{"compound": "Mg6LaIn2", "space_group": "P4/mmm", "system": "Cd substituting for In, 1 in 8", "method": "rMS-RPBEl", "remark": "doubtful: it includes the strain energy of another functional's geometry", "substitution energy E_sub [eV]": 0.21}
{"compound": "In2GaAlO6", "space_group": "R-3, rhombohedral", "method": "DFT-HSE06", "theoretical band gap [eV]": 3.69}
{"compound": "ScPd7As2", "space_group": "I4/mmm, tetragonal", "method": "PET-OMat-S (machine-learned potential)", "E_f [eV atom⁻¹]": -0.59}
{"compound": "HfSn3O8", "space_group": "Cm, monoclinic", "system": "neutral tin vacancy (VSn) (site 3 of 3), 36-atom cell", "method": "DFT-HSE06", "theoretical largest spacing between adjacent energy levels near the Fermi level [eV]": 1.869, "theoretical electronic gap between occupied and empty levels [eV]": 1.869, "total magnetic moment per cell [μB]": 4, "largest single-site spin moment (m_max) [μB]": 0.894}
{"compound": "Zn6Se5Te", "space_group": "P31m, trigonal", "system": "neutral tellurium on the selenium site (TeSe) (site 2 of 2), 36-atom cell, from the pure elements", "method": "DFT (LDA)", "remark": "doubtful: it includes the strain energy of another functional's geometry", "formation energy E_f [eV]": 0.50}
{"compound": "NbCr2Se6", "system": "neutral Se vacancy (next to 2 Cr and 1 Nb) in a sheet, 27-atom cell", "method": "DFT-PBEsol", "remark": "doubtful", "total magnetic moment per cell [μB]": 14.99}
{"compound": "Sn2GeSi2", "space_group": "C2/m", "system": "Sb substituting for Ge, 1 in 6", "method": "MS-B86bl", "remark": "doubtful: it includes the strain energy of another functional's geometry", "substitution energy E_sub [eV]": 0.87}
{"compound": "FeCoNi4S8", "space_group": "I-4m2", "system": "neutral Co interstitial, 28-atom cell", "method": "DFT (LDA)", "density of states within about 0.4 eV of the Fermi energy [states/eV per atom]": 0.547}
{"compound": "Cs2SnBr4I2", "space_group": "I4/mmm", "system": "(100) surface, 11.9 Å film", "method": "DFT-PBEsol", "theoretical band gap [eV]": 0.96, "experiment": "Cs2SnBr4I2 (alloy, Fm-3m): band gap 1.63 eV (film, from diffuse reflectance spectra)"}
{"compound": "VNi", "space_group": "P4/mmm, tetragonal", "system": "(110) face, 8.8 Å film", "method": "DFT-r2SCAN", "work function [eV]": 4.35}
{"compound": "HfSnS2Te2", "space_group": "P2/m", "system": "sheet, 1 layer", "method": "HSE06+D3(BJ)", "remark": "doubtful", "work function [eV]": 5.43}
{"compound": "Sc4SbS2", "space_group": "P21/m", "system": "B substituting for S, 1 in 8", "method": "DFT-r2SCAN", "substitution energy E_sub [eV]": 3.05}
{"compound": "KAg3ZrSe4", "space_group": "P-43m, cubic", "system": "cadmium-on-silver substitution (CdAg), 8.33% Cd", "method": "ωB97X", "remark": "doubtful", "total magnetic moment per cell [μB]": 1, "largest single-site spin moment (m_max) [μB]": 0.105}
{"compound": "RbNbAsO5Cl", "space_group": "P4/nmm, tetragonal", "system": "(100) face, 10.0 Å film", "method": "DFT-HSE06", "theoretical band gap [eV]": 4.61}
{"compound": "Cu2Ni3Ge2", "space_group": "R-3m, rhombohedral", "system": "(0001) face, 12.3 Å film", "method": "DFT (LDA)", "work function [eV]": 4.48}
{"compound": "Zr3Ta2C5", "space_group": "C2/m", "system": "(100) surface, 14.0 Å film", "method": "TM", "density of states within about 0.2 eV of the Fermi energy [states/eV per atom]": 0.411}